Simulation summary

Task: estimate the optB86b-vdW result for L10 PtFe (space group P4/mmm) (remark: not the ground state; doubtful: the run may have ended in a false, metastable or unconverged electronic or spin state).
Answer: density of states N(E) averaged over approximately E_F ± 0.4 eV 1.253 states/eV per atom and max. atomic spin moment m_s 2.837 Bohr magnetons
In the lab, it shows an ordered moment of 2.8 μB (for Fe, by neutron diffraction, on a bulk sample).

Task: estimate the r²SCAN+D3(BJ) result for orthorhombic NbW3S8 (space group Pmm2) (at 8 GPa).
Answer: density of states N(E) averaged over approximately E_F ± 0.4 eV 0.210 states/eV per atom

Q: What does LDA give for geversite (platinum diantimonide) (+3% biaxial strain in the (001) plane)?
A: The density of states N(E) averaged over approximately E_F ± 0.4 eV is 0.250 states/eV per atom.

Q: What does PBE+D3(BJ) give for hexagonal Mo3NbS8 (space group P-6m2) (remark: doubtful)?
A: The density of states N(E) averaged over approximately E_F ± 0.4 eV is 0.188 states/eV per atom.

Task: estimate the PBE result for trigonal TaMoSe4 (space group P-3m1).
Answer: density of states N(E) averaged over approximately E_F ± 0.4 eV 0.349 states/eV per atom

Task: estimate the SCAN result for orthorhombic Ti3MoSi8 (space group Amm2).
Answer: density of states N(E) averaged over approximately E_F ± 0.4 eV 0.374 states/eV per atom

Q: What does r2SCAN give for trigonal Ti3Mo2CrN6 (space group P3m1) (on the lattice of Hf3Mo2CrN6)?
A: The density of states N(E) averaged over approximately E_F ± 0.4 eV is 0.417 states/eV per atom, the spin polarization P close to the Fermi level is -2.77 % and the max. atomic spin moment m_s is 2.257 Bohr magnetons.

Q: What does rev-vdW-DF2 give for orthorhombic W3ReSe6Te2 (space group Pmm2)?
A: The density of states N(E) averaged over approximately E_F ± 0.4 eV is 0.230 states/eV per atom.

Q: What does r²SCAN+SOC give for Sc3HfRu8 (space group R3m)?
A: The density of states N(E) averaged over approximately E_F ± 0.4 eV is 0.962 states/eV per atom.

Task: estimate the r2SCAN result for orthorhombic Co2NiRuSi8 (space group Pmm2).
Answer: density of states N(E) averaged over approximately E_F ± 0.4 eV 0.319 states/eV per atom

Q: What does PBEsol give for Co3NiSi8 (space group Pm-3m) (+2% uniaxial strain along [110], other dimensions held)?
A: The density of states N(E) averaged over approximately E_F ± 0.4 eV is 0.301 states/eV per atom, the total energy per atom referenced to zero strain is 4.693 meV atom⁻¹ and the uniaxial stress (+ tensile, − compressive) is 5.960 GPa.

Q: What does r²SCAN+D3(BJ) give for Hg4Sn2S5Te (space group P3m1)?
A: The density of states N(E) averaged over approximately E_F ± 0.4 eV is 0.235 states/eV per atom.

Task: estimate the PBEsol result for cubic HgFe2S4 (space group Fd-3m).
Answer: density of states N(E) averaged over approximately E_F ± 0.4 eV 0.907 states/eV per atom, spin polarization P close to the Fermi level -68.24 % and max. atomic spin moment m_s 0.911 Bohr magnetons

Task: estimate the revPBE result for orthorhombic Ag5In3Sb4 (space group Pmm2).
Answer: density of states N(E) averaged over approximately E_F ± 0.4 eV 0.368 states/eV per atom

Q: What does PBE give for tetragonal MnFePtPd (space group P4mm) (on the lattice of MnFePtNi)?
A: The density of states N(E) averaged over approximately E_F ± 0.4 eV is 0.876 states/eV per atom and the max. atomic spin moment m_s is 3.572 Bohr magnetons.

Q: What does PBEsol give for Ni3AgN (space group P4/mmm) (on the lattice of Mn3AgN)?
A: The density of states N(E) averaged over approximately E_F ± 0.4 eV is 1.008 states/eV per atom.

Task: estimate the r2SCAN result for monoclinic Hf3Nb4C3N4 (space group Cm).
Answer: density of states N(E) averaged over approximately E_F ± 0.4 eV 0.313 states/eV per atom

Task: estimate the r²SCAN+SOC result for Ti3W3Al2C4 (space group P-3m1).
Answer: density of states N(E) averaged over approximately E_F ± 0.4 eV 0.327 states/eV per atom

Q: What does SCAN give for monoclinic ZrTi6N7 (space group C2/m)?
A: The density of states N(E) averaged over approximately E_F ± 0.4 eV is 0.403 states/eV per atom.

Q: What does PBE give for Co7Si4 (space group P-6m2)?
A: The density of states N(E) averaged over approximately E_F ± 0.4 eV is 1.026 states/eV per atom, the spin polarization P close to the Fermi level is -20.30 % and the max. atomic spin moment m_s is 0.874 Bohr magnetons.

Task: estimate the r2SCAN result for tetragonal titanium monoboride (space group P4/mmm).
Answer: density of states N(E) averaged over approximately E_F ± 0.4 eV 0.542 states/eV per atom

Q: What does r²SCAN+rVV10 give for orthorhombic TiMo3S4Se4 (space group Pmm2) (remark: doubtful: the average over energy may be far from the value at the Fermi level itself, and can even change the other way)?
A: The density of states N(E) averaged over approximately E_F ± 0.4 eV is 0.293 states/eV per atom.

Q: What does LDA give for tetragonal Zr8N5 (space group P-4m2)?
A: The density of states N(E) averaged over approximately E_F ± 0.4 eV is 0.507 states/eV per atom.

Task: estimate the PBE result for hexagonal Zr5Ge3 (space group P63/mcm).
Answer: density of states N(E) averaged over approximately E_F ± 0.4 eV 0.503 states/eV per atom

Task: estimate the PBE result for trigonal YVZr2 (space group P3m1) (on the lattice of YHfZr2).
Answer: density of states N(E) averaged over approximately E_F ± 0.4 eV 1.377 states/eV per atom, spin polarization P close to the Fermi level 3.80 % and max. atomic spin moment m_s 1.410 Bohr magnetons

Q: What does PBEsol give for orthorhombic WSnS4 (space group Imma) (-3% biaxial strain in the (001) plane, other dimensions held)?
A: The density of states N(E) averaged over approximately E_F ± 0.4 eV is 0.406 states/eV per atom, the total energy per atom referenced to zero strain is 12.77 meV atom⁻¹ and the average of the two in-plane principal stresses (tension taken as positive) is -3.191 GPa.

Task: estimate the PBE result for W2TiVO8 (space group Pmmm) (+1.8% shear strain between [010] and [001]).
Answer: density of states N(E) averaged over approximately E_F ± 0.4 eV 0.646 states/eV per atom and total energy per atom referenced to zero strain 2.974 meV atom⁻¹

Task: estimate the PBE+D3(BJ) result for orthorhombic Mo3SnS8 (space group Imm2) (+0.75% biaxial strain in the (010) plane).
Answer: density of states N(E) averaged over approximately E_F ± 0.4 eV 0.218 states/eV per atom, total energy per atom referenced to zero strain 1.416 meV atom⁻¹ and average of the two in-plane principal stresses (tension taken as positive) 1.594 GPa

Task: estimate the vdW-DF2 result for TiIr3O8 (space group P2/m).
Answer: density of states N(E) averaged over approximately E_F ± 0.4 eV 0.455 states/eV per atom

Task: estimate the PBE result for trigonal PbSiCSn (space group P3m1) (at 3 GPa).
Answer: density of states N(E) averaged over approximately E_F ± 0.4 eV 0.339 states/eV per atom

Q: What does rVV10 give for orthorhombic elemental tin (space group Immm)?
A: The density of states N(E) averaged over approximately E_F ± 0.4 eV is 0.581 states/eV per atom and the energy relative to the β-Sn phase is 21.05 meV atom⁻¹.

Q: What does PBEsol give for monoclinic Ni4GeSi3 (space group P21) (-4.5% biaxial strain in the (001) plane, other dimensions held)?
A: The density of states N(E) averaged over approximately E_F ± 0.4 eV is 0.242 states/eV per atom and the average of the two in-plane principal stresses (tension taken as positive) is -19.77 GPa.